Computed values

BaHgO2 (space group R-3m)
functional: SCAN
volume per atom: 24.0 Å³ per atom
experiment: BaHgO2 (P6322): volume 20.59 Å³/atom (diffraction)

CaCu5-type SrCu5 (space group P6/mmm, #191)
functional: LDA
volume per atom: 14.8 Å³ per atom
experiment: volume 16.21 Å³/atom (diffraction)

ordered In0.5Al0.5P (space group P-4m2, #115)
functional: PBE+D3(BJ)
volume per atom: 23.0 Å³ per atom

In3GaP4 (space group P-4m2)
functional: PBEsol
volume per atom: 24.0 Å³ per atom

rutile germanium dioxide (space group P42/mnm, #136), +1.5% biaxial strain parallel to (001)
functional: rigid-ion Morse (force field)
volume per atom: 9.6 Å³ per atom
experiment: unstrained GeO2 (P42/mnm): volume 9.22 Å³/atom (diffraction)

cadmium sulfide (space group Cmc21, #36)
functional: PBE
volume per atom: 26.2 Å³ per atom
experiment: CdS (F-43m): volume 24.81 Å³/atom (diffraction)

lithium fluoride (space group Fm-3m, #225)
functional: PBEsol
volume per atom: 8.1 Å³ per atom
experiment: volume 8.17 Å³/atom (diffraction)

NbGa3 (space group I4/mmm, #139), -1.5% biaxial strain parallel to (001)
functional: r2SCAN
volume per atom: 15.3 Å³ per atom
experiment: unstrained NbGa3 (I4/mmm): volume 15.65 Å³/atom (293 K, diffraction)

hexagonal close-packed yttrium, -0.75% biaxial strain parallel to (11-20)
functional: PBEsol
volume per atom: 31.1 Å³ per atom
experiment: unstrained Y (P63/mmc): volume 33.79 Å³/atom (diffraction)

γ-magnesium orthosilicate, pressure: 2.5 GPa
functional: PET-MAD-S 1.6 (machine-learned potential)
volume per atom: 9.2 Å³ per atom
experiment: Mg2SiO4 (Fd-3m) at ambient pressure: volume 9.36 Å³/atom (diffraction)

B2NP (space group P3m1), +1.6% uniaxial strain along [1-100]
functional: PBEsol
volume per atom: 8.8 Å³ per atom

B1 cesium hydride
functional: revTPSS
volume per atom: 32.6 Å³ per atom
experiment: volume 32.40 Å³/atom (diffraction)

hexagonal titanium diboride
functional: PBEsol
volume per atom: 8.4 Å³ per atom
experiment: volume 8.55 Å³/atom (diffraction)

lonsdaleite (carbon) (space group P63/mmc, #194)
functional: PBEsol
volume per atom: 5.6 Å³ per atom
experiment: volume 5.56 Å³/atom (diffraction)

TlGaPAs (space group R3m, #160)
functional: LDA
volume per atom: 24.2 Å³ per atom

Be (space group P63/mmc), at 10 GPa
functional: PBE+D3
volume per atom: 7.1 Å³ per atom
experiment: Be (P63/mmc) at ambient pressure: volume 8.11 Å³/atom (diffraction)

AlB2N2P (space group I-4m2, #119), under uniaxial strain of -1.2% in the [100] direction
functional: PET-MAD-S 1.6 (machine-learned potential)
volume per atom: 9.3 Å³ per atom

hcp tin
functional: GFN1-xTB (tight binding)
volume per atom: 20.1 Å³ per atom
experiment: Sn (I41/amd): volume 27.05 Å³/atom (diffraction)

B1 strontium telluride
functional: PET-OMat-S (machine-learned potential)
volume per atom: 38.0 Å³ per atom

hexagonal magnesium diboride
functional: PBEsol
volume per atom: 9.5 Å³ per atom
experiment: volume 9.68 Å³/atom (diffraction)

palladium(II) selenide (space group P42/mmc, #131)
functional: SCAN
volume per atom: 21.5 Å³ per atom
experiment: PdSe (P42/mbc): volume 19.50 Å³/atom (153 K, diffraction)

GaAl2P3 (space group P3m1, #156)
functional: LDA
volume per atom: 19.9 Å³ per atom

AlB2-type yttrium diboride
functional: PBE
volume per atom: 12.1 Å³ per atom
experiment: volume 11.98 Å³/atom (diffraction)

zinc-blende beryllium selenide (space group F-43m, #216)
functional: GFN1-xTB (tight binding)
volume per atom: 17.0 Å³ per atom